DFT results

cubic Al2 C1 Ta3 (P4_132, cubic), (001)-oriented surface, 7.0 Å thin film
functional: r2SCAN+SOC
vacuum work function: 4.05 eV

KTmS2 (R-3m)
functional: DFT (r2SCAN)
volume per atom: 25.3 Å3/atom
expt.: volume 24.92 Å³/atom (293 K, diffraction)

cubic PdCu3N (copper palladium nitride) (Pm-3m, cubic), Pb(Pd), 1/8 substitution
functional: DFT (r2SCAN)
substitution energy: 2.25 eV

AlB2-type niobium diboride (P6/mmm, hexagonal), Pd(Nb), 1/8 substitution
functional: PET-MAD-S 1.6 (machine-learned potential)
substitution energy: 2.83 eV